1. Zn2Ge2P3Sb (C2, monoclinic): r2SCAN+SOC volume 21.8 Å³ per atom
2. SrRu2GeAs (I4mm, tetragonal): MACE-MPA-0 (machine-learned potential) volume 19.9 Å³ per atom
3. AlB2N3 (Cm, monoclinic), at 16 GPa: r2SCAN+rVV10 volume 7.9 Å³ per atom
4. hcp Ba (P63/mmc): vdW-DF-cx volume 50.0 Å³ per atom; vs measured: Ba (Im-3m): volume 62.50 Å³/atom (5 K, diffraction)